DFT results

1. SnIn4Se4 (space group I-4): r2SCAN+rVV10 shear modulus 15 GPa, Young's modulus 37 GPa
2. MgGeP2 (space group I-42d), (110) face: DFT-r2SCAN ionization potential 5.67 eV
3. Be3SrO4 (space group P-62c), (10-11) face: DFT-r2SCAN surface energy 1.32 J/m²
4. Bi2Al2Ru6Ti6K (space group P-4m2): DFT-r2SCAN bulk modulus 80 GPa
5. RuThC2 (space group P41), (110) face: DFT-r2SCAN surface energy 1.39 J/m²
6. Cu3Rh4V (space group C2/m), (11-1) face: DFT-r2SCAN surface energy 1.95 J/m²
7. Sc4La4PSe10Br (space group P1): DFT-r2SCAN density 5.23 g/cm³, energy above competing phases 52 meV/atom, cohesive energy 5.19 eV/atom
8. Y2Ir (space group Fm-3m), (110) surface: DFT-r2SCAN surface energy 1.10 J/m²
9. AlSmO3 perovskite: DFT-r2SCAN (remark: 4f moments left out) net magnetic moment 0.00 μB per atom
10. BePd5Mg4 (space group Cmmm): DFT-r2SCAN bulk modulus 111 GPa
11. ordered TlBr0.25Cl0.75 (space group Im-3m): G0W0 with spin-orbit coupling calculated band gap 2.86 eV
12. BeCu2SiS4 (space group I-42m): DFT-r2SCAN shear modulus 45 GPa, Young's modulus 117 GPa
13. Ac2AsP (space group P63/mmc): r2SCAN+rVV10 volume 32.4 Å³ per atom
14. BeZnSe2 (space group I-42d): DFT-HSE06 calculated least direct gap 3.61 eV
15. LiSbS2 (space group C2/m): DFT-HSE06 calculated band gap 2.20 eV
16. Ta3O6N (space group Cm): DFT-HSE06 net magnetic moment 0.00 μB per atom
17. AlO2H (space group R3m): DFT-HSE06 calculated band gap 7.86 eV
18. Cs2GeCl4 (space group Fmm2): DFT-HSE06 calculated least direct gap 2.79 eV, calculated band gap with spin-orbit coupling 2.74 eV
19. IrZr (space group Cmcm), (111) face: DFT-r2SCAN surface energy 1.86 J/m²
20. (As4SeS2)(As4S3)2 (space group Cm): an optimally tuned hybrid with spin-orbit coupling calculated band gap 3.01 eV
21. ordered Mg0.75Zn0.25O (space group I-43m), ion: Cu, by: interstitial, directions: 1: r2SCAN (on a learned potential's structures, which DFT didn't relax again where its forces were small, with any size correction from that potential's own relaxations) (remark: here with no correction for the supercell's size) migration barrier for interstitial Cu along the easiest path 2.23 eV
22. Ti5Si3 (space group P63/mcm): DFT-r2SCAN shear modulus 103 GPa, Young's modulus 250 GPa [experiment: shear modulus = 96 GPa (single crystal, Hill average of elastic constants measured by resonance), Young's modulus = 234 GPa (single crystal, Hill average of elastic constants measured by resonance)]
23. B2 GaRh (space group Pm-3m): DFT-r2SCAN density 10.59 g/cm³, energy above competing phases -59 meV/atom, cohesive energy 4.87 eV/atom, states at Fermi level 0.30 per eV per atom
24. NbSc2Ba5O9Br2 (space group P4mm): DFT-r2SCAN share of the equilibrium shape on its main form of face 86 %, flatness of the equilibrium shape 10.70, elongation of the equilibrium shape 1